We ran r2SCAN+SOC on Ba3Zn2P4 in C2/m and found that its volume is 26 Å³ per atom.

When AlB2-type HfB2 in P6/mmm (+3% uniaxial strain along [11-20]) is calculated with rev-vdW-DF2, the volume is 10 Å³ per atom. Experimentally, unstrained HfB2 (P6/mmm) has a volume of 9.90 Å³/atom (diffraction).

When monoclinic Br4HgPbTl2 in C2/m (-1.5% biaxial strain in the (010) plane) is calculated with PBEsol, the volume is 32 Å³ per atom.

When In4GeSb2S in I-42m is calculated with HSE06, the volume is 31 Å³ per atom.

When hexagonal InN2Ti4Zn in P-6m2 is calculated with SOGGA, the volume is 13 Å³ per atom.

When monoclinic CaP4 in P21/c is calculated with PET-OMAD-S (machine-learned potential), the volume is 22 Å³ per atom.

We ran HSE06 on orthorhombic Mo3Nb in Immm and found that its volume is 16 Å³ per atom.

We ran PBEsol on hexagonal Mg3Si2Y3Zn in P-62m and found that its volume is 21 Å³ per atom.

We ran r2SCAN on orthorhombic ordered In0.8Al0.2P0.8Sb0.2 in Imm2 (+1.5% uniaxial strain along [010]) and found that its volume is 26 Å³ per atom.

We ran HSE06 on monoclinic AsBaP in P21/m and found that its volume is 27 Å³ per atom.

We ran AM05 on orthorhombic BrF3Na2Pd in Amm2 and found that its volume is 17 Å³ per atom.

We ran r2SCAN+rVV10 on orthorhombic Hf2NZr in Cmmm (-1.2% uniaxial strain along [010]) and found that its volume is 17 Å³ per atom.

We ran r2SCAN on hexagonal GeNi2 in P63/mmc (+1% biaxial strain in the (0001) plane) and found that its volume is 12 Å³ per atom.

When tetragonal MoNNb in P4/nmm (+2% biaxial strain in the (001) plane) is calculated with MACE-MPA-0 (machine-learned potential), the volume is 13 Å³ per atom.

We ran SevenNet-l3i5 (machine-learned potential) on monoclinic Bi3Br2ISr6 in C2/m and found that its volume is 38 Å³ per atom.

When tetragonal ordered Cd0.8Mg0.2Se in I-4m2 is calculated with r2SCAN, the volume is 28 Å³ per atom.

When trigonal Be3Cd3S5Se in P3m1 is calculated with PBEsol, the volume is 20 Å³ per atom.

When cubic Co2ScSn in Fm-3m (at 20 GPa) is calculated with PBEsol, the volume is 13 Å³ per atom. In the lab, Co2ScSn (Fm-3m) at ambient pressure shows a volume of 14.81 Å³/atom (diffraction).

When HgCdSe2 in Cm is calculated with r2SCAN, the volume is 29 Å³ per atom.

When Ni2AuIn in P4/mmm is calculated with HSE12s, the volume is 14 Å³ per atom.

We ran HSE06 on CuNiZn2 in P4/mmm and found that its volume is 12 Å³ per atom.

When cubic Cu3S4Sb in P-43m (-2.4% uniaxial strain along [111]) is calculated with r2SCAN, the volume is 19 Å³ per atom. As measured, unstrained Cu3S4Sb (I-42m) has a volume of 19.55 Å³/atom (diffraction).

When La2NbAsO8 in I-4m2 is calculated with r2SCAN+rVV10, the volume is 16 Å³ per atom.

We ran r2SCAN on tetragonal GaHg2LiTe4 in I-42m and found that its volume is 33 Å³ per atom.

When Ba3CaZn4Ge4 in C2/m is calculated with PBEsol, the volume is 25 Å³ per atom.

We ran HSE06+D3(BJ) on IBr3Cl4 in Pm and found that its volume is 34 Å³ per atom.

When WAl2Cu in P4/mmm is calculated with PET-OMat-S (machine-learned potential), the volume is 14 Å³ per atom.

When Sr4SnTe5 in I4/mmm (+1.5% uniaxial strain along [001]) is calculated with PBEsol, the volume is 36 Å³ per atom.

When orthorhombic AlV2 in Fmmm is calculated with N12, the volume is 13 Å³ per atom.

When Ba3Lu2O7 in I4/mmm is calculated with r2SCAN+D3(BJ)-ATM, the volume is 17 Å³ per atom.

When cubic GaLi2Pd in F-43m is calculated with HSE06, the volume is 14 Å³ per atom.

When Rb2LiIrCl6 in I4/m is calculated with PBEsol, the volume is 24 Å³ per atom.